First-principles data

- Ta2MoWC3 (space group R3m): PBEsol DOS within ~0.2 eV of EF 0.462 states/eV per atom, shear modulus (VRH average) 152.0 GPa, VRH Young's modulus 392.5 GPa, elastic modulus C11 532.9 GPa, elastic modulus C12 162.1 GPa, elastic modulus C13 229.9 GPa
- Al4Ir5Nb (space group P4/mmm): PBEsol lowest q = 0 optical phonon frequency ν_opt (minus sign if imaginary) 63.19 1/cm, phonon-induced electrical resistivity parallel to the basal plane at 300 K 4.806 μΩ cm, c-axis resistivity due to electron-phonon scattering at 300 K 5.112 μΩ cm, λe-ph 0.227, electronic mean free path at T = 300 K 46.19 nm
- MgZn2Se3 (space group P3m1): PBEsol formation energy per atom -0.83 eV/atom
- Li3SeO4F (space group P-43m): WC volume 11.3 Å³/atom
- IrCa2H5 (space group I4mm): r2SCAN volume 11.8 Å³/atom
- Zn3HgS2Te2 (space group P3m1): r2SCAN unit-cell parameter a 4.123 Å, unit-cell parameter c 13.83 Å, calculated density 5.838 g/cm^3, average nearest-neighbor distance 2.475 Å
- SnHgK2Se4 (space group I-42m), +1.5% biaxial strain in the (001) plane: HSE06 volume 30.4 Å³/atom [measured: unstrained SnHgK2Se4 (I-42m): volume 28.27 Å³/atom (diffraction)]
- SnSi6C (space group P-42m), +2.4% biaxial strain in the (001) plane: HSEsol volume 18.8 Å³/atom